1. NbW₃S₈ [P6̄m2], [0001] axis strained by +2%, remaining dimensions unchanged: PBE+D3(BJ) mean density of states in a window of roughly ±0.4 eV centred on E_F 0.190 states/eV per atom, energy relative to the unstrained structure 1.154 meV per atom, uniaxial stress σ (positive in tension) 1.161 GPa
2. ZrPtSe4 [P-3m1], +0.8% biaxial strain in the (0001) plane: vdW-DF-cx mean density of states in a window of roughly ±0.2 eV centred on E_F 0.149 states/eV per atom
3. SiGe [I-4m2]: PET-OMat-S (machine-learned potential) formation energy from the elements 0.35 eV per atom
4. BAs, sheet: DFT-PBE electron affinity (EA) 4.15 eV
5. selenium [Pm3̄m]: PBE+D3(BJ) atomic volume 21.8 Å³/atom [experimental value: Se (P21/c): volume 30.28 Å³/atom (diffraction)]
6. iron(II) chloride [Fm3̄m]: rev-vdW-DF2 (remark: not the ground state) mean Fermi speed 0.429 10⁵ m/s, spin polarisation in the vicinity of the Fermi level -100 %, max. atomic spin moment m_s 3.505 μ_B, structural energy difference relative to the R3̄m form 381.4 meV per atom [experimental value: FeCl2 (R-3m): ordered moment 4.2 μB (for Fe, 4.2 K)]
7. TiPt7Si5Ge3 [Pm], +1.5% uniaxial strain along [100]: PET-OMat-S (machine-learned potential) atomic volume 16.1 Å³/atom
8. Ta3AlC2 [P63/mmc]: DFT-r2SCAN unit-cell edge length a 3.090 Å, cell parameter along the c axis 19.21 Å, calculated density 12.41 g/cm^3, average nearest-neighbor distance 2.303 Å, distance from aluminum to the closest atom in its first coordination shell 2.850 Å, distance from Al to its farthest first-shell neighbor 3.090 Å [experimental value: a = 3.09, c = 19.16 Å, density 12.2 g/cm³ (theoretical density from lattice parameters)]
9. Ag2InN2I [I-4m2]: vdW-DF-C09 mean density of states in a window of roughly ±0.2 eV centred on E_F 0.337 states/eV per atom
10. CsSnIBr₂ perovskite [P4/mmm], uniaxial [110] strain of -2%: B3LYP calculated lowest direct band-gap energy E_dir 1.456 eV [experimental value: unstrained CsSnIBr2 (alloy, Pm-3m): band gap 1.65 eV (optical absorption onset)]
11. α-magnesium bismuthide [P3̄m1]: BLYP+D3(BJ) formation energy from the elements -0.27 eV per atom [experimental value: formation enthalpy -126.8 kJ/mol, or -0.2628 eV/atom]
12. LiCuZr₄Sb₆ [I4̄2m], [110] axis strained by -3%, remaining dimensions unchanged: vdW-DF-cx mean density of states in a window of roughly ±0.4 eV centred on E_F 0.549 states/eV per atom, uniaxial stress σ (positive in tension) -4.038 GPa
13. NaAlSTe [Pmm2]: DFT-HSE06 calculated lowest direct band-gap energy E_dir 1.325 eV
14. ordered Sn₀.₅Ge₀.₅O₂ [Cmmm], under biaxial strain of -1% in the (001) plane: PBEsol+D3(BJ) lowest optical phonon frequency at Γ (imaginary shown as negative) -40.55 cm-1
15. AlB₃N₄ [P6̄m2], pressurized to 6 GPa: rev-vdW-DF2 hole conductivity effective mass (directional harmonic mean) 1.272 m0
16. YCd₄AsO₄ [P4/mmm]: DFT-PBE (remark: without LO-TO splitting) top zone-centre optical mode 444 cm-1